DFT results

Within DFT (PBEsol), Ba$_{2}$ZnTeO$_{6}$ (Fm$\bar{3}$m) is found to have a bulk modulus of 132 GPa. Measurements on Ba2ZnTeO6 (12-layer polytype, R-3m) find a bulk modulus of 108 GPa (powder, synchrotron X-ray diffraction in a diamond anvil cell with neon).
HfTi$_{5}$C$_{3}$ (P31m) was studied in GFN1-xTB (tight binding), where its bulk modulus equals 181 GPa.
Ag2CuSbS4 (I-42m) was studied in PET-OMat-S (machine-learned potential), where its bulk modulus equals 56 GPa.
HfTaCu (P4/nmm) was studied in PET-MAD-S 1.6 (machine-learned potential), where its bulk modulus equals 130 GPa.
Ca$_{2}$AgCd (P4/mmm) was studied in DFT (PBEsol), where its bulk modulus equals 39 GPa.
Within MACE-MPA-0 (machine-learned potential), Nb$_{3}$Co (Fm$\bar{3}$m) is found to have a bulk modulus of 218 GPa.
Ti$_{2}$CrFe (Fm$\bar{3}$m) was studied in MACE-MPA-0 (machine-learned potential), where its bulk modulus equals 189 GPa.
trigonal Mg2LuAs2 (P-3m1, #164) was studied in PET-OMAD-S (machine-learned potential), where its bulk modulus equals 61 GPa.
YPdAuAg (I-4m2) was studied in DFT (PBEsol), where its bulk modulus equals 123 GPa.
Within PET-OMat-S (machine-learned potential), TaZrCrMo3 (R3m) is found to have a bulk modulus of 206 GPa.
Within DFT (PBEsol), CaIrSn (P4/nmm) is found to have a bulk modulus of 73 GPa.
Ta3Nb3Cd3Ag (Amm2) was studied in DFT (PBEsol), where its bulk modulus equals 135 GPa.